Calculated properties

Within optB86b-vdW, Sr2As2O2S3 (C2/m, No. 12) (remark: doubtful: it includes the strain energy of another functional's geometry) is found to have a formation energy of -1.64 eV per atom.

IrF3 (R-3c, No. 167) was studied in r2SCAN meta-GGA, where its formation energy equals -1.52 eV per atom. Experimentally, it has a formation enthalpy of -1.312 eV/atom (0 K).

SrS3 (P-421m, No. 113) was studied in PET-OMAD-S (machine-learned potential), where its formation energy equals -1.10 eV per atom.

TaFePtPd (I-4m2, No. 119) was studied in mBEEF, where its formation energy equals -0.45 eV per atom.

Lu4Ti2MgZnN2 (I4/mmm) was studied in r2SCAN meta-GGA, where its formation energy equals -0.83 eV per atom.

Within HSE06 hybrid DFT, CdAl4P4Se (R3m) is found to have a formation energy of -0.71 eV per atom.

Within HSE06 hybrid DFT, B2PSb (P-4m2, No. 115) is found to have a formation energy of 0.05 eV per atom.

Within HSE06 hybrid DFT, ZrIr2Cu (P4/mmm, No. 123) is found to have a formation energy of -0.62 eV per atom.

Within WC, ZnTa2Se6 (P42/mnm, No. 136) (remark: doubtful: it includes the strain energy of another functional's geometry) is found to have a formation energy of -0.49 eV per atom.

Within TM, Ti2GaN (R-3m, No. 166) is found to have a formation energy of -1.25 eV per atom.

infinite-layer BaCuO2 was studied in MACE-MPA-0 (machine-learned potential), where its formation energy equals -1.70 eV per atom.

Within HSE06 hybrid DFT, FeRu2Al (R-3m) is found to have a formation energy of -0.52 eV per atom.

Within DFT (PBEsol), Li2CdSiSe4 (I-4, No. 82) is found to have a formation energy of -0.80 eV per atom.

Hf2PdCu3 (P4mm) was studied in AM05 (remark: doubtful: it includes the strain energy of another functional's geometry), where its formation energy equals -0.32 eV per atom.

antiperovskite Co3MgC (Pm-3m, No. 221) was studied in DFT (PBEsol), where its formation energy equals -0.11 eV per atom.

Ir3Ge (I4/mcm, No. 140) was studied in rSCAN, where its formation energy equals -0.11 eV per atom.

Cd4SSe2Te (I-42m, No. 121) was studied in N12, where its formation energy equals -0.49 eV per atom.

WPdNi2 (I-4m2, No. 119) was studied in RPA@r2SCAN, where its formation energy equals -0.02 eV per atom.

Within r2SCAN meta-GGA, HfNi2Si2 (I4/mmm, No. 139) is found to have a formation energy of -0.78 eV per atom.

Within r2SCAN meta-GGA, CaZn3Ge (P4mm) is found to have a formation energy of -0.33 eV per atom.

Within HSE06 hybrid DFT, chalcopyrite ZnSiAs2 (I-42d, No. 122) (remark: doubtful: it includes the strain energy of another functional's geometry) is found to have a formation energy of -0.29 eV per atom. Experimentally, it has a formation enthalpy of -92.9 kJ/mol.

Cd2SSe (P-4m2, No. 115) was studied in optB86b-vdW, where its formation energy equals -0.62 eV per atom.

Within mBEEF, ZnHg5Te6 (I222, No. 23) (remark: doubtful: it includes the strain energy of another functional's geometry) is found to have a formation energy of -0.16 eV per atom.

Ag3Co3SeS5 (Cm, No. 8) was studied in r2SCAN meta-GGA, where its formation energy equals -0.40 eV per atom.

Within DFT-LDA, AgSbSn2 (P4/mmm, No. 123) is found to have a formation energy of 0.09 eV per atom.

Within OFR2, Cs3NaAu2AsP (Pm) is found to have a formation energy of -0.48 eV per atom.

Ga2Al3P3As2 (Imm2, No. 44) was studied in DFT-LDA (remark: doubtful: it includes the strain energy of another functional's geometry), where its formation energy equals -0.47 eV per atom.

Sr2Rh2GeSi (P4mm, No. 99) was studied in PET-OMat-S (machine-learned potential), where its formation energy equals -0.74 eV per atom.

Within DFT (PBEsol), CaMgLaAg (P4mm) is found to have a formation energy of -0.17 eV per atom.

Within HSE06 hybrid DFT, Ga4Al2AsSb5 (P3m1) is found to have a formation energy of -0.28 eV per atom.

CaCdCu4 (F-43m, No. 216) was studied in WC, where its formation energy equals -0.15 eV per atom.

Cs6Au2I3Br (C2, No. 5) was studied in r2SCAN meta-GGA, where its formation energy equals -1.40 eV per atom.